Within DFT (PBE), Ti2NbMoO8 in Pm is found to have a mean distance from the Ti site to its 6 nearest neighbours of 1.985 Å.

La2BiFeO6 in P-6m2 was studied in MACE-MPA-0 (machine-learned potential), where its elastic constant C44 equals 50.45 GPa, its Poisson's ratio (Hill average) equals 0.352, its longitudinal speed of sound in a polycrystal equals 5.188 km/s, its transverse speed of sound in a polycrystal equals 2.479 km/s and its elastic Debye temperature equals 326.4 K.

Pt2PdTiSi4 in Pm was studied in PET-OMat-S (machine-learned potential), where its shear modulus (Hill average) equals 49.58 GPa and its Young's modulus (Hill average) equals 133.7 GPa.

Within PET-OMAD-S (machine-learned potential), PbZn2 in P63/mmc is found to have a formation energy of 0.09 eV per atom.

Within DFT (PBEsol), antiperovskite Fe3AlC (remark: doubtful) is found to have a bulk modulus of 237 GPa.

Within DFT (PBEsol), CuCrO2 in C2/m (+0.5% biaxial strain in the (001) plane) is found to have a volume of 10.6 Å³ per atom. Measurements on unstrained CuCrO2 (R-3m) find a volume of 10.91 Å³/atom (diffraction).

Within EAM (force field), PtAl4 in C2/m (under an applied pressure of 10 GPa) (remark: doubtful: it relaxed to a cell whose proportions differ from the given one's by over 8%) is found to have a volume of 14.6 Å³ per atom.

Within SevenNet-l3i5 (machine-learned potential), Li2NbVO6 in R3 is found to have a shear modulus (Hill average) of 28.01 GPa, a Young's modulus (Hill average) of 74.52 GPa, an elastic constant C11 of 175.5 GPa, an elastic constant C12 of 84.37 GPa, an elastic constant C13 of 20.54 GPa and an elastic constant C33 of 104.1 GPa.

Within rSCAN, ordered Ta0.5Nb0.5Co3 in P-6m2 (remark: doubtful: it includes the strain energy of another functional's geometry) is found to have a formation energy of -0.05 eV per atom.

Within LAK, rutile germanium oxide (biaxially strained by -2% in the (001) plane) is found to have a computed smallest direct gap of 2.614 eV. Experiment gives unstrained GeO2 (rutile, P42/mnm) a band gap of 4.68 eV (10 K, optical absorption).

Within SevenNet-l3i5 (machine-learned potential), ordered Ba0.5Sr0.5RuO3 in Amm2 (uniaxially strained by +0.8% along [100]) is found to have an energy relative to the unstrained cell of 0.332 meV/atom and a uniaxial stress, positive in tension of 1.013 GPa.

Within DFT (LDA), BaFe2S4 in I4/m (-1.5% uniaxial strain along [001]) is found to have a volume of 18.5 Å³ per atom.

Within DFT (r2SCAN), HfTaC2 in P4/mmm (under an applied pressure of 15 GPa) is found to have a volume of 11.2 Å³ per atom.

Within DFT (PBE), HfSnSi2O8 in I-4m2 is found to have a lattice constant a of 6.626 Å, a lattice constant c of 6.066 Å, a density of 6.002 g/cm³, a mean distance to the nearest neighbour of 1.731 Å, a shortest distance from Sn to its first shell of neighbours of 2.134 Å and a longest distance from Sn to its first shell of neighbours of 2.289 Å.

Within DFT (PBEsol), TiSiC2 in P3m1 (biaxially strained by -0.8% in the (11-20) plane) is found to have a lattice constant a of 3.232 Å, a lattice constant c of 5.012 Å, a density of 3.635 g/cm³, a mean distance to the nearest neighbour of 1.908 Å, a shortest distance from C to its first shell of neighbours of 1.878 Å and a longest distance from C to its first shell of neighbours of 2.106 Å.

Within DFT (LDA), 1T-hafnium(IV) selenide in P-3m1 (uniaxially strained by -1.5% along [11-20]) is found to have a volume of 23.1 Å³ per atom.